DFT results

formula; space group; case; lab value; method; remark; result
ordered Sn₀.₅Ge₀.₅S₂; P2₁, No. 4; -; -; GGA-PBEsol; -; electron effective mass m* 0.37 m0
D022 Al₃Ta; -; under biaxial strain of -0.5% in the (100) plane; -; HSE; without LO-TO splitting; top zone-centre optical mode 367 cm^-1
ordered Ba₀.₅Ca₀.₅AgP; P-3m1, No. 164; -; -; PET-MAD-S 1.6 (machine-learned potential); -; enthalpy of formation -0.9 eV per atom
Au₂Ge₂BiSb; Pm, No. 6; uniaxially strained by -0.5% along [001]; -; GGA-PBEsol; doubtful: the k-mesh, or the interpolation on it, may be too coarse; "energy difference ΔE with respect to the unstrained lattice -0.023 meV/atom; longitudinal stress in uniaxial tension (+) or compression (−) -0.222 GPa"
ordered HfZrCo₂Zn₀.₅Cd₀.₅; C2, No. 5; -; -; LAK; doubtful: it includes the strain energy of another functional's geometry; excess enthalpy over a mechanical mixture of Imm2 HfZrCo₂Zn and Imm2 HfZrCo₂Cd 1.069 meV/atom
SnSe; R-3m; -; SnSe (orthorhombic distorted rock salt): band gap 0.9 eV (300 K, indirect); DFT-LDA; -; calculated energy band gap 0.0 eV
TiZrSi; I4/mmm, No. 139; -; -; mBEEF; -; electronic density of states near the Fermi level (within about 0.2 eV) 0.929 states/eV per atom
PbO2; I41/amd; +3% biaxial strain in the (100) plane, other dimensions held; unstrained PbO2 (P42/mnm): highest zone-centre phonon 653 cm⁻¹ (Raman); DFT-LDA; without LO-TO splitting; top zone-centre optical mode 629 cm^-1
AlPt₃; Fm-3m, No. 225; -; -; PET-OMat-S (machine-learned potential); -; atomic volume 15 Å³/atom
ordered BeTe₀.₇₅Se₀.₂₅; Amm2, No. 38; under biaxial strain of +3% in the (010) plane; -; HISS; without LO-TO splitting; top zone-centre optical mode 518 cm^-1
CdK₂SiSe₄; I-42m, No. 121; -; -; GGA-PBEsol; doubtful; hole effective mass (harmonic mean over directions) 1.180 m0
Li3ReO4; I-42m; at 5 GPa; -; r²SCAN; -; calculated energy band gap 0.8 eV
ordered Ga₀.₅Al₀.₅As₀.₅Sb₀.₅; R3m, No. 160; -; -; GGA-PBEsol; without LO-TO splitting; top zone-centre optical mode 354 cm^-1
rock-salt BaSe; Fm-3m, No. 225; -; -; GGA-PBEsol; -; "average lattice thermal conductivity at 300 K 8.153 W m⁻¹ K⁻¹; mean κ_lat of the monoisotopic crystal at T = 300 K 8.363 W m⁻¹ K⁻¹"
In₂Au; P4/mmm, No. 123; -; -; AM05; -; electronic density of states near the Fermi level (within about 0.2 eV) 0.335 states/eV per atom
CdLiRbTe₂; I-4m2, No. 119; -; -; PET-MAD-S 1.6+D3(BJ) (machine-learned potential); -; "isotropic shear modulus μ (Hill approximation) 10.01 GPa; polycrystalline Young's modulus (Hill) 25.84 GPa; elastic modulus C11 42.66 GPa; elastic modulus C12 8.41 GPa; elastic modulus C13 11.88 GPa; elastic modulus C33 36.44 GPa"